DFT results

At the PBEsol level, CoLi$_{7}$Mn$_{4}$O$_{12}$ (C2, no. 5) (remark: not the ground state) shows an average volume per atom of 8.3 A^3/atom. According to PBE, C$_{3}$Ge$_{3}$Si$_{5}$Zr (P3m1, no. 156) has an E$_{f}$ of 0.25 eV per atom. At the PBE+rVV10L level, Bi$_{2}$SbTe$_{3}$ (P3m1, no. 156) shows an E$_{f}$ of -0.17 eV per atom. At the PET-OMat-S (machine-learned potential) level, Al5PAsSb3 (R3m) shows a lowest zone-center optical phonon frequency (negative if imaginary) of 39.98 cm⁻¹. According to PBEsol, zirconium nitride (ZrN) (P6$_{3}$/mmc, no. 194) has a C33 of 542.8 GPa, a C44 of 121.9 GPa, a Hill-averaged Poisson ratio of 0.253, a speed of sound (longitudinal, polycrystalline) of 7.995 km s⁻¹, a speed of sound (shear waves, polycrystal) of 4.597 km s⁻¹ and an elastic Debye temperature θ$_{D}$ of 667.6 K. Measurements on ZrN (B1, Fm-3m) find a Debye temperature of 515 K (calorimetric, computed per mole of metal atoms only, low-temperature specific heat). Measurements on ZrN (Fm-3m) find a Poisson's ratio of 0.25. According to PBE+D3(BJ), TaNb2Se6 (C2/m) (-1.5% biaxial strain in the (001) plane) has a unit-cell edge length a of 17.63 Å, a cell length b of 3.378 Å, a length of lattice vector c of 6.168 Å, a density ρ of 7.600 g/cm³, a nearest-neighbor distance averaged over all atoms of 2.568 Å and a smallest first-neighbour distance of niobium of 2.559 Å. According to PBEsol, O$_{4}$VW (Cmmm, no. 65) has an average volume per atom of 10.4 A^3/atom. According to PBE, CrHfN$_{3}$Zr (Imm2, no. 44) (at 6 GPa) (remark: doubtful) has a DOS near E$_{F}$ (about ±0.2 eV) of 0.416 states/eV per atom. At the PET-OMat-S (machine-learned potential) level, Br$_{3}$Cl$_{3}$Cs$_{3}$Lu (R3m, no. 160) (at 1 GPa) shows an average volume per atom of 40.9 A^3/atom. At the MACE-MPA-0 (machine-learned potential) level, O$_{4}$TiV (Cm, no. 8) (-1.2% biaxial strain in the (010) plane) shows an average volume per atom of 12.0 A^3/atom. At the PW91 level, technetium (Tc) (Fm-3m, no. 225) shows an average volume per atom of 14.5 A^3/atom. Experimentally, Tc (P63/mmc) has a volume of 14.30 Å³/atom (diffraction). According to PBEsol, CaO$_{6}$SrTi$_{2}$ (Amm2, no. 38) has a lowest zone-center optical phonon frequency (negative if imaginary) of -36.57 cm⁻¹, an average electronic part of the relative permittivity of 5.947 and a static refractive index n(0) averaged over directions of 2.439. According to PBE, spinel lithium molybdate has a Hill-averaged Poisson ratio of 0.266, a speed of sound (longitudinal, polycrystalline) of 5.523 km s⁻¹, a speed of sound (shear waves, polycrystal) of 3.121 km s⁻¹ and an elastic Debye temperature θ$_{D}$ of 463.0 K. According to PBE, AlLi$_{6}$Pb$_{5}$ (P3m1, no. 156) has an average volume per atom of 22.5 A^3/atom. At the LDA level, Al2PAs (P3m1) (+2% uniaxial strain along [0001]) shows an average strain perpendicular to the loading direction of -0.412 %. According to LDA, CsCl-type MgPd (+3% uniaxial strain along [001]) (remark: doubtful) has a strain energy of -4.290 meV per atom. At the r2SCAN+rVV10 level, Mg$_{2}$SSe (P-4m2, no. 115) shows a Voigt–Reuss–Hill shear modulus of 19.07 GPa, a VRH-averaged elastic modulus E of 51.43 GPa, a C11 of 89.51 GPa, a C12 of 31.56 GPa and a C13 of 49.76 GPa. According to PBE+D3(BJ), WMoP2Br2 (P-6m2) has an average volume per atom of 18.0 A^3/atom. At the SevenNet-l3i5+D3(BJ) (machine-learned potential) level, InO$_{3}$Sc (Cm, no. 8) shows an E$_{f}$ of -2.55 eV per atom. At the PET-OMat-S (machine-learned potential) level, STeZn$_{2}$ (R3m, no. 160) (remark: without LO-TO splitting) shows a top zone-centre optical mode of 276 cm⁻¹. According to PBE, LaMn$_{4}$P$_{4}$ (I4/m, no. 87) has an average volume per atom of 14.2 A^3/atom. At the PBE level, hafnium silicate (HfSiO$_{4}$) (P-3m1, no. 164) (at 1 GPa) shows an average volume per atom of 22.4 A^3/atom. Measurements on HfSiO4 (I41/amd) at ambient pressure find a volume of 10.73 Å³/atom (diffraction). At the PET-MAD-S 1.6 (machine-learned potential) level, GaIn$_{2}$N$_{3}$ (Cm, no. 8) (-0.5% biaxial strain in the (010) plane) shows a strain energy of 0.558 meV per atom and a mean in-plane stress σ$_{∥}$ (positive = tensile) of -1.319 GPa. At the PBE+U level, Fe$_{6}$O$_{12}$W (P1, no. 1) shows an average volume per atom of 10.7 A^3/atom. At the PBE level, CsI$_{2}$Tl (P-3m1, no. 164) shows an E$_{f}$ of -1.19 eV per atom. According to PBEsol, YSc2InN4 (Pmmm) (+2% biaxial strain in the (100) plane) has a calculated VBM–CBM gap of 0.55 eV. According to PBE, a 2D sheet of InSbSeTe$_{2}$ (on the lattice of BiSbSeTe2) (remark: doubtful) has a valence band maximum below the vacuum level of 5.20 eV. At the r2SCAN level, η2-AlCu (+1% biaxial strain in the (001) plane) shows an average volume per atom of 13.9 A^3/atom. In experiments on unstrained AlCu (C2/m), the volume is 14.03 Å³/atom (diffraction). At the PET-OMat-S (machine-learned potential) level, In$_{4}$N$_{5}$Y (I4/mmm, no. 139) shows a compression modulus of 156 GPa. According to PBEsol, As$_{5}$Ga$_{8}$P$_{3}$ (R3m, no. 160) has a density ρ of 4.909 g/cm³, a nearest-neighbor distance averaged over all atoms of 2.397 Å, a unit-cell edge length a of 3.943 Å, a length of lattice vector c of 77.26 Å and an average nearest-neighbor distance at the 4-coordinate Ga site of 2.415 Å. At the PET-OMat-S (machine-learned potential) level, AlCoPt (P3m1, no. 156) shows an E$_{f}$ of -0.33 eV per atom. At the MACE-MPA-0 (machine-learned potential) level, MgCd3Zn3O7 (Cm) (-0.8% uniaxial strain along [001]) shows an average volume per atom of 14.1 A^3/atom.